DFT results

PET-OMat-S (machine-learned potential) run on Y2PtCu4Ga3 (P-4m2), Zr substituting for Y, 1 in 8 finished: substitution energy = 0.73 eV
LDA run on TiPSe(001) surface (No. 71), 12.0 Å thick film (remark: doubtful: it includes the strain energy of another functional's geometry) finished: surface energy = 1.73 J/m²
r2SCAN+rVV10 run on CrCoMgS4 (No. 74), vanadium dopant on a Cr site, 1 out of 4 finished: net spin moment of the cell = 11 μB, largest spin moment on one atom = 2.839 μB
r²SCAN run on ZnAu5Sr, thin film exposing the (100) face, approximately 11 Å thick (remark: doubtful) finished: density of states within about 0.2 eV of the Fermi level = 0.283 states/eV per atom
rev-vdW-DF2 run on MgZn7O8 (C2) finished: theoretical widest gap near the Fermi level = 0.999 eV, theoretical gap between filled and empty levels = 0.999 eV
r²SCAN run on SnTi2(10-10) surface (No. 194), 8.1 Å thick film finished: surface energy = 1.78 J/m²
r²SCAN run on VTiZr2S8 (No. 164), point defect H_i⁰, 36 atoms per supercell (remark: doubtful: the moment doesn't fit the electron count, so bands are partly filled on this k-mesh) finished: net spin moment of the cell = 3.197 μB, largest spin moment on one atom = 1.422 μB
HSE06 run on TiPd3La2Ge4 (No. 21) finished: density of states within about 0.4 eV of the Fermi level = 0.357 states/eV per atom
r²SCAN run on IrNiSi (F-43m), Sb substituting for Si, 1 in 8 finished: substitution energy = 2.34 eV
N12 run on MnMoV2(110) surface (No. 216), 6.2 Å thick film finished: work function = 4.40 eV
HLE16 run on CrSc2H6(111) surface (No. 225), 11.2 Å thick film finished: electron affinity = 3.28 eV
r²SCAN run on PtSr2NSb (No. 123), point defect V_N⁰, 30 atoms per supercell finished: density of states within about 0.4 eV of the Fermi level = 0.337 states/eV per atom
PET-MAD-S 1.6 (machine-learned potential) run on InZnHf4C2 (No. 187) finished: elastic constant C44 = 64.81 GPa, Poisson's ratio (Hill average) = 0.221, longitudinal speed of sound in a polycrystal = 4.529 km/s, transverse speed of sound in a polycrystal = 2.712 km/s, elastic Debye temperature = 349.2 K
TPSS run on GaBa (No. 139), point defect Sn_Ga, 25% Sn substitution (remark: doubtful: the cells may differ in a second way, such as a distortion that only some of them made, so their differences needn't come from the stated change) finished: density of states within about 0.4 eV of the Fermi level = 0.656 states/eV per atom
r²SCAN run on Co2NiCu5 (Pmm2) finished: lattice constant a = 2.492 Å, lattice constant b = 4.104 Å, lattice constant c = 8.746 Å
PBEsol run on LaOAt, neutral O vacancy in a sheet, 24-atom cell finished: electron affinity = 2.81 eV
MS-PBEl run on Ti2AlSn (P4/mmm), neutral Xe interstitial, 32-atom cell finished: density of states within about 0.4 eV of the Fermi level = 0.702 states/eV per atom
HSE06 run on In6Cu4IrCo (No. 12) finished: formation energy = 0.04 eV per atom
HSE06 run on MoSi2-type PdTi2 (No. 139), point defect Mo_Ti, 1 out of 18 finished: density of states within about 0.4 eV of the Fermi level = 0.507 states/eV per atom
PBEsol run on Fe2P2O7 (No. 14) finished: volume = 10.9 Å³ per atom [expt.: volume 10.37 Å³/atom (296 K, diffraction)]
HSE06 run on HfTeSe4, point defect Y_Hf in a sheet, 25% Y substitution finished: theoretical widest gap near the Fermi level = 1.516 eV, theoretical gap between filled and empty levels = 0.000 eV
PET-OMat-S (machine-learned potential) run on RhIr2Cr(100) surface (No. 139), 5.7 Å thick film finished: surface energy = 2.93 J/m²
HSE06 run on ordered In0.5Ga0.5P0.75As0.25, thin film exposing the (11-20) face, thickness ≈ 10 Å, indices referred to the ordered cell, Sb substituted for the outermost As finished: electron affinity = 3.51 eV
r²SCAN run on PdCoLaP2 (No. 67), point defect Fe_Pd, 1 out of 6 finished: lattice constant a = 5.859 Å, lattice constant b = 5.874 Å, lattice constant c = 9.398 Å, mean distance from the doped site to its 4 nearest neighbours = 2.418 Å, change in volume per atom = -0.555 %
WC run on YGa3 (Pm-3m), (111) surface, 12.2 Å film (remark: doubtful: it includes the strain energy of another functional's geometry) finished: surface energy = 1.02 J/m²
PBEsol run on SnGe2(100) surface (No. 119), 4.2 Å thick hydrogen-passivated film finished: surface energy relative to the bulk and H2 molecules = 0.364 J/m²
PBEsol run on PbAu2PtLa4 (No. 8) finished: volume = 27.5 Å³ per atom
r2SCAN+SOC run on ordered Ta5Ge2.5Si0.5 (No. 22), point defect V_Ge⁰ (10-fold site), 32 atoms per supercell finished: density of states within about 0.4 eV of the Fermi level = 0.295 states/eV per atom
r2SCAN+rVV10+SOC run on ScInGaN3 (C2), neutral N vacancy (site 3 of 3), 36-atom cell, from the pure elements (remark: doubtful: it includes the strain energy of another functional's geometry) finished: formation energy = 3.21 eV
r²SCAN run on Ni10Pd4CoFe (No. 12) finished: net magnetic moment = 0.83 μB per atom
r²SCAN run on chalcopyrite AlAgS2, point defect Na_Al, 25% Na substitution finished: lattice constant c = 11.03 Å, mean distance from the doped site to its 4 nearest neighbours = 2.653 Å, change in volume per atom = 4.569 %
r²SCAN run on In6P5As (No. 6), point defect Se_As, 1 out of 4 (remark: doubtful) finished: substitution energy = 0.11 eV